Computed values

When a 2D sheet of zinc monoxide (+3% equibiaxial in-plane strain) is calculated with HSE06@PBE, the theoretical energy gap is 2.3 eV.
We ran GGA-PBEsol on hcp elemental gadolinium and found that its theoretical energy gap is 0.0 eV. In experiments on it, the band gap is 0 eV (α, a metal, no gap).
When monoclinic In4Ga4P5As3 [Cm] (Cm-type order, 58% pairs of dissimilar atoms) is calculated with HSE06@PBE, the theoretical energy gap is 0.9 eV.
We ran PBE0@PBE on monoclinic GaAlO3 [Cm] (at p = 20 GPa) and found that its theoretical energy gap is 6.2 eV. When GaAlO3 (alloy, R-3c) is measured, the band gap is 6.45 eV (film, XPS energy-loss onset).
When tetragonal Li4BN2Cl [P4/mmm] is calculated with GGA-PBE, the theoretical energy gap is 2.4 eV.
We ran GW (G0W0@LDA) on tetragonal lead(II) titanate (uniaxial strain ε = -0.75% along [110]) and found that its theoretical energy gap is 3.6 eV.
When α-quartz silicon(IV) oxide is calculated with GW (G0W0@PBE), the theoretical energy gap is 8.8 eV. Experiment gives it a band gap of 9.0 eV (quartz, approximate).
We ran LAK on Au2In6Sn [P-3m1] (P-3m1 order with 33% unlike pairs) and found that its theoretical energy gap is 0.0 eV.
We ran HSE on orthorhombic perovskite barium metatitanate (-2.4% (100) biaxial strain) and found that its theoretical energy gap is 3.5 eV. As measured, BaTiO3 (P4mm) has a band gap of 3.3 eV (n-type).
We ran GGA-PBEsol on ZrNiGe2 [Immm] and found that its theoretical energy gap is 0.0 eV.
We ran HSE03 on tetragonal copper zinc tin selenide [I-42m] (-2.4% (110) biaxial strain) and found that its theoretical energy gap is 0.3 eV. When unstrained Cu2ZnSnSe4 (I-4) is measured, the band gap is 1.0 eV.
We ran HSE on hexagonal WMoTe4 [P-6m2] and found that its theoretical energy gap is 1.1 eV.